| Formula | Space group | System | experiment | Theory | Remark | Result |
|---|---|---|---|---|---|---|
| δ-WN | P-6m2 | - | - | PBE | - | density of states within about 0.2 eV of the Fermi level 0.503 states/eV per atom; mean Fermi velocity 7.149 10⁵ m/s |
| orthorhombic ZrTaIr2Si2 | Pmn21 | neutral vacancy on the Ir sublattice (site 2 of 2), periodic cell with 24 atoms | - | PBE | - | density of states within about 0.4 eV of the Fermi level 0.528 states/eV per atom |
| Sr2HfTiO6 | I4/m | (100) surface, 11.2 Å film | - | RPBE | - | ionization potential 6.03 eV |
| tetragonal SrLaGaO4(100) slab | I4mm | 7.7 Å slab | - | LAK | - | electron affinity 1.47 eV |
| tetragonal AgGaO2(110) slab | I-42d | 5.4 Å slab | - | PBEsol | - | mean distance to the nearest neighbour 1.881 Å; distance between the film's outermost nuclei 4.448 Å; shortest distance between two atoms 1.756 Å |
| CsOs2O6 | I41/amd | N substituting for O, 1 in 24 | - | PBE+rVV10L | - | density of states within about 0.4 eV of the Fermi level 0.541 states/eV per atom |
| rutile GeO2 | P42/mnm | (100) surface, 6.6 Å film | bulk GeO2 (rutile, P42/mnm): band gap = 4.68 eV (10 K, optical absorption) | HSE06 | - | calculated smallest direct gap 4.181 eV |
| tetragonal MgCr2O4 | I41/amd | N-for-O substitution, 1/16 substitution | MgCr2O4 (Fd-3m): optical gap = 1.95 eV (nanostructure, diffuse reflectance) | PBEsol | - | calculated widest gap near the Fermi level 0.877 eV; calculated gap between filled and empty levels 0.080 eV |
| trigonal InGa5N6 | P31m | - | - | PET-MAD-S 1.6+D3(BJ) (machine-learned potential) | - | energy of mixing from InN and GaN in the P63mc structure 16.39 meV/atom |
| trigonal Ba3ZrTi2O9 | P-3m1 | neutral interstitial O, 30-atom host supercell, chemical potentials taken from the elemental phases | - | PBEsol | - | formation energy 4.24 eV |
| monoclinic Al3B5N8 | Cm | neutral vacancy on the B sublattice (site 4 of 5), periodic cell with 32 atoms | - | r2SCAN | - | mean outward shift of the defect site's first shell of neighbours 0.219 Å; largest shift of a host atom 0.247 Å |
| orthorhombic Ag2NiSn(100) slab | Pmn21 | 4.6 Å slab | - | PBEsol | - | mean distance to the nearest neighbour 2.645 Å; distance between the film's outermost nuclei 2.540 Å; shortest distance between two atoms 2.603 Å |
| trigonal NbReSi | P31m | Ge-for-Si substitution (6-fold site), 1/9 substitution | - | PET-OMAD-S (machine-learned potential) | - | substitution energy 1.19 eV |
| zabuyelite (Li2CO3) | C2/c | (001) surface, 5.6 Å film | - | PET-OMAD-S (machine-learned potential) | - | surface energy 0.20 J/m² |
| trigonal Cu2ScGaO4 | P-3m1 | Zn-for-Ga substitution, 1/4 substitution | - | PBEsol | doubtful: it includes the strain energy of another functional's geometry | substitution energy 1.66 eV |
| α-Sr2CrO4(001) slab | I4/mmm | 18.8 Å slab | - | PBE | - | net magnetic moment 0.28 μB per atom |